Calculations on the GaSc[Ir(CN)6]2 framework with PBE-D3 yield a stiffness under even strain of 40.1 GPa, a binding of H2O of 31.9 kJ/mol and a density of 2.34 g/cm³.

Calculations on Ca2PdTl (space group Fm-3m) with r²SCAN yield a volume of 24.9 Å³ per atom.

Calculations on BaZnSi (space group P63/mmc) with GGA-PBE yield an energy of formation of -0.40 eV per atom.

Calculations on α-caesium lead bromide with HSE yield a calculated least direct gap of 2.14 eV.

Calculations on the (0001) surface of TiNbPt8 (space group R-3m) with RPBE yield an adsorption energy of H by RPBE of -0.28 eV, an adsorption energy of OH by RPBE of 1.07 eV and an adsorption energy of H less that of OH by RPBE of -1.35 eV.

With r²SCAN, we obtain for BaRe2Si2 (space group I4/mmm) a net moment of 0.00 μB per atom.

With the study of a molecule's splitting in DFT (r2SCAN, on a path from the gas that only a learned potential relaxed), we obtain for the (010) surface of GdAl (space group Cmcm) a barrier to splitting gaseous H2 in r2SCAN of 0.00 eV.

With vdW-DF3-opt2, we obtain for AsSeI (space group P63mc) a volume of 28.6 Å³ per atom. In the lab, AsSeI (P21/c) shows a volume of 30.09 Å³/atom (diffraction).

Calculations on the (110) surface of TmYBC2 (space group I4mm) with RPBE yield an adsorption energy of H by RPBE of -0.61 eV.

With r²SCAN, we obtain for dipotassium tetrabromozincate (K2ZnBr4) (space group P21/m) a density of 3.24 g/cm³, an energy above competing phases of 13 meV/atom and a cohesive energy of 2.81 eV/atom.

With vdW-DF-cx, we obtain for BaHgI (space group R-3m) a calculated band gap of 0.00 eV.

With r²SCAN, we obtain for Tm3Cu3In3N (space group P-6) an energy of formation of -0.61 eV per atom.

Calculations on the (100) surface of CsBeBN2 (space group Pmc21) (another cut) with r2SCAN+rVV10 (remark: may be polar) yield a surface energy of 1.17 J/m².

Calculations on the (001) surface of CaBe2N2 (space group I4/mcm) with r2SCAN+rVV10 yield an ionization potential of 1.96 eV.

With HSE, we obtain for Sr2Sn (space group Pnma) a calculated least direct gap of 0.59 eV.

With GGA-PBE, we obtain for the (110) surface of L12 TaCo3 (nonmagnetic calculation) a surface energy of 3.02 J/m².